PBE gives SnTl4S4 (P-43m) a formation energy per atom of -0.3 eV atom⁻¹.
r2SCAN gives Sn3Si5 (Amm2) (remark: doubtful: it includes the strain energy of another functional's geometry) a formation energy per atom of 0.2 eV atom⁻¹.
PBEsol gives Cs4TiSe4 (P-43m) a compression modulus of 13 GPa.
PBE+D3(BJ) predicts that Zr2S3Te (P3m1) has a density of 4.822 g/cm^3, an avg. NN distance rNN of 2.625 Å, a length of lattice vector a of 3.593 Å, a c-axis length of 12.51 Å and an average nearest-neighbor distance at the 6-coordinate Zr site of 2.661 Å.
PBEsol gives TlLaMg (P-62m) ([11-20] axis strained uniaxially by -1.6%) a V/N of 27 Å³/atom. Measurements on unstrained TlLaMg (P-62m) find a volume of 28.07 Å³/atom (diffraction).
GFN1-xTB (tight binding) predicts that SnSi7C4Ge4 (P3m1) has a lowest optical phonon frequency at Γ (imaginary shown as negative) of 17.31 cm^-1.
MACE-MPA-0+D3(BJ) (machine-learned potential) predicts that SC16 gallium arsenide (ε_biax = -3% in the (111) plane) has a ΔE vs. the undeformed cell of 14.69 meV/atom and an average in-plane stress (tensile positive) of -3.803 GPa.
EAM (force field) predicts that Co2Ag (P-3m1) has a V/N of 13 Å³/atom.
PBE predicts that magnesium zirconate (P4mm) has a calculated lowest direct band-gap energy E_dir of 2.788 eV.
PBE+D3(BJ) predicts that orthorhombic magnesium silicon nitride (Pna2_1) ([010] axis strained uniaxially by -1.2%) has a V/N of 11 Å³/atom.
r2SCAN predicts that GaSc2YN4 (R3m) has an εs of 50.
GFN1-xTB (tight binding) gives GaInN2 (P3m1) a lowest optical phonon frequency at Γ (imaginary shown as negative) of 78.70 cm^-1.
PBEsol predicts that GeSiO4 (Cmmm) (on the lattice of HfSiO4) has a calculated band gap of 0.7 eV.
PBE predicts that silicon-XII (ε_biax = +1% in the (0001) plane) has a lowest optical phonon frequency at Γ (imaginary shown as negative) of 134.0 cm^-1.
HSE06@PBE predicts that AlIn2P2Sb (I-4m2) has a calculated band gap of 0.9 eV.
SevenNet-l3i5 (machine-learned potential) predicts that TlKNa2F6 (Fm-3m) (remark: without LO-TO splitting) has a highest optical phonon frequency at Γ of 486 cm^-1.
MACE-MPA-0 (machine-learned potential) gives Hf2LuCsO6 (Pmm2) a formation energy per atom of -3.3 eV atom⁻¹.
MACE-MPA-0 (machine-learned potential) gives H2CdSiO4 (Pm) a Hill shear modulus of 64.36 GPa and a modulus of elasticity (Hill average) of 164.8 GPa.
PBEsol predicts that Au3Ge (Fm-3m) (15 GPa) has a V/N of 16 Å³/atom.
r2SCAN gives Ba3WS6 (Fm-3m) (at 3 GPa) a V/N of 28 Å³/atom.
PET-OMat-S (machine-learned potential) gives TiMoHfN3 (Imm2) a lowest optical phonon frequency at Γ (imaginary shown as negative) of -113.0 cm^-1.
PBEsol gives Ni2PtFe2 (I4mm) (remark: doubtful) an electronic DOS in a window of about ±0.2 eV centered on the Fermi energy of 0.726 states/eV per atom and a spin polarization near EF of -45.13 %.
PBE predicts that AgZnPt2 (P4/mmm) (ε_biax = -3% in the (001) plane) (remark: without LO-TO splitting) has a highest optical phonon frequency at Γ of 212 cm^-1.
rev-vdW-DF2 gives CdGePBi (R3m) an average Fermi velocity of 8.466 10⁵ m/s.
PBE gives Ti2CdPb (Pmmm) (-1.5% biaxial strain in the (001) plane) a lowest optical phonon frequency at Γ (imaginary shown as negative) of 71.37 cm^-1.
RPBE gives cinnabar-type cadmium telluride (ε_biax = -1.5% in the (10-10) plane) (remark: doubtful: the gap is so narrow that the bands may be crossed or inverted) a calculated lowest direct band-gap energy E_dir of 0.142 eV. Experiment gives unstrained CdTe (F-43m) a band gap of 1.45 eV (298 K).
rev-vdW-DF2 gives TaNbTe4 (P-6m2) (+2% biaxial strain in the (0001) plane) a length of lattice vector a of 3.736 Å, a c-axis length of 13.75 Å, a density of 7.833 g/cm^3, an avg. NN distance rNN of 2.818 Å, a shortest Ta nearest-neighbour distance of 2.817 Å and a maximum first-shell bond length around tantalum of 2.817 Å.
LDA gives Ti4MgO8 (R-3m) (ε_biax = +1.5% in the (0001) plane) a V/N of 11 Å³/atom.
PBEsol gives Ga3Nd (Pm-3m) (ε_biax = -0.8% in the (001) plane) (remark: doubtful: differences from other cells or methods may come from unequal k-meshes, smearings or other settings) a highest spin moment of any atom of 3.167 μB.
PBE+SOC predicts that In2Cu (P-3m1) (4 GPa) has an electronic DOS in a window of about ±0.2 eV centered on the Fermi energy of 0.309 states/eV per atom and an average Fermi velocity of 11.29 10⁵ m/s.
WC gives Ni4Nb (I4/m) an electronic DOS in a window of about ±0.2 eV centered on the Fermi energy of 1.100 states/eV per atom.
PET-MAD-S 1.6+D3(BJ) (machine-learned potential) predicts that SnSSe (P3m1) has a V/N of 24 Å³/atom.